First-principles data

hybrid DFT (HSE06) gives Sn2NiF6 [P-3, No. 147] a V/N of 16.0 Å^3/atom.

SevenNet-0 (machine-learned potential) gives MgLa2Y [P4mm, No. 99] a V/N of 32.7 Å^3/atom.

DFT (PBEsol) predicts that Sc3Zr2Co2 [C2/m, No. 12] has a V/N of 18.7 Å^3/atom.

HISS gives TaNbMo2Co10Al2 [Imm2] a V/N of 11.6 Å^3/atom.

SevenNet-l3i5 (machine-learned potential) gives MnBeSe2 [P-4m2, No. 115] a V/N of 21.7 Å^3/atom.

DFT (PBEsol) gives Zr2FeIn [P4/mmm] a V/N of 18.6 Å^3/atom.

DFT (PBEsol) gives MgCuHfO4 [Imma, No. 74] a V/N of 11.5 Å^3/atom.

SevenNet-0 (machine-learned potential) predicts that Bi4SeTe5 [C2/m] has a V/N of 36.3 Å^3/atom.

hybrid DFT (HSE06) predicts that Hf2CoNiSi4 [Pm] has a V/N of 13.8 Å^3/atom.

SevenNet-0 (machine-learned potential) predicts that KMnF6 [R-3m, No. 166] has a V/N of 14.9 Å^3/atom.

PET-OMat-S+D3(BJ) (machine-learned potential) predicts that ZnTe [P6_3mc, No. 186] has a V/N of 28.2 Å^3/atom. In experiments on ZnTe (F-43m), the volume is 28.08 Å³/atom (diffraction).

DFT (PBEsol) predicts that Ag4TeO5 [I4/m] has a V/N of 13.4 Å^3/atom.

EAM (force field) gives Ni5Co3Cu3 [Cm] a V/N of 11.2 Å^3/atom.

DFT (PBEsol) gives SrZn2F6 [C2/m, No. 12] a V/N of 14.6 Å^3/atom.

hybrid DFT (HSE06) gives ordered Ba0.5Sr0.5O2 [Cmmm, No. 65] a V/N of 15.4 Å^3/atom.

MACE-MPA-0 (machine-learned potential) predicts that K2BeO2 [P21/c] has a V/N of 17.1 Å^3/atom.

PET-OMAD-S (machine-learned potential) predicts that PbSnS2 [C2/m] has a V/N of 24.6 Å^3/atom.

rigid-ion Morse (force field) predicts that BaNiO2 [P3121] has a V/N of 17.3 Å^3/atom. Measurements on BaNiO2 (Cmcm) find a volume of 15.66 Å³/atom (diffraction).

DFT (PBEsol) predicts that Lu2Au2In [P4/mbm, No. 127] has a V/N of 21.6 Å^3/atom.

AM05 gives SrAgAuSnS4 [C2, No. 5] a V/N of 24.5 Å^3/atom.

DFT (r2SCAN) gives ZnSc2Se4 spinel a V/N of 23.8 Å^3/atom.

DFT (r2SCAN) gives Sn5BiSe6 [C2/m, No. 12] a V/N of 27.5 Å^3/atom.

DFT (PBEsol) gives Sr2MoW3S12 [C2] a V/N of 23.0 Å^3/atom.

DFT (PBEsol) predicts that ScTaO4 [Pmn2_1, No. 31] has a V/N of 19.3 Å^3/atom.